Crystal; Space group; Case; Method; Remark; Cell volume per atom [Å³ per atom]; measured
lanthanum iron titanium sulfide La2FeTiS6; Fm-3m; -; MACE-MPA-0 (machine-learned potential); -; 20.4; -
yttrium cadmium selenide Y2CdSe4; P3m1; ordering with P3m1 symmetry, 75% of pairs unlike; MACE-MPA-0+D3(BJ) (machine-learned potential); -; 33.0; -
cubic Laves phase lanthanum dialuminide; Fd-3m; P = 4.5 GPa; PBEsol; -; 20.6; -
sodium indium hydride NaInH4; R-3m; -; PBE; -; 11.6; -
potassium chromium bromide KCrBr3; Pm-3m; -; PBEsol; -; 27.6; -
HfTiNbN3; I4mm; -1.5% biaxial strain in the (110) plane; PET-OMat-S (machine-learned potential); -; 10.7; -
titanium molybdenum sulfide TiMoS4; Cm; -; r2SCAN+D3(BJ); -; 18.2; -
zirconium vanadium carbide Zr5VC4; P-3m1; -; PBEsol; -; 14.6; -
ordered In0.5GaAl0.5S3; Cm; -; PBEsol; -; 20.2; -
VMoGeSi3; Amm2; at 4.5 GPa; PBEsol; -; 13.0; -
ordered TaW0.5Mo0.5P2; Pmm2; -; r2SCAN+rVV10; -; 15.0; -
LaLuGa2O6; I-42m; -; r2SCAN; -; 11.2; -
K5AuCS; R3m; -; PBE; doubtful; 39.1; -
magnesium zinc oxide Mg2ZnO3; P-3m1; uniaxial [0001] strain of -1%; PET-OMat-S (machine-learned potential); -; 9.8; -
Sc3B4N7; Cm; P = 2 GPa; rVV10; -; 11.5; -
rock-salt ZrN; Fm-3m; -1.2% biaxial strain in the (001) plane; r2SCAN; -; 11.8; unstrained ZrN (Fm-3m): volume 11.99 Å³/atom (diffraction)
NbMoSSe3; P3m1; -; PBE+D3(BJ); -; 19.8; -
Zr2CN; Pmmm; -; PBEsol; -; 12.3; -
ordered NaAgSe0.5Te0.5; P4mm; -; LDA; -; 22.0; -
nickel hydride Ni2H; R-3m; NM calculation; PBE; -; 7.9; -
yttrium scandium indium nitride YSc2InN4; R-3m; -; PBEsol; -; 12.3; -
Ti2NbCN2; P-3m1; -; PBEsol; -; 9.9; -
platinum cobalt silicide PtCoSi2; Pmc21; uniaxial [100] strain of +2.4%; PBE; -; 13.6; -
copper gallium oxide; P3m1; -; PBE; -; 12.6; CuGaO2 (R-3m): volume 11.32 Å³/atom (diffraction)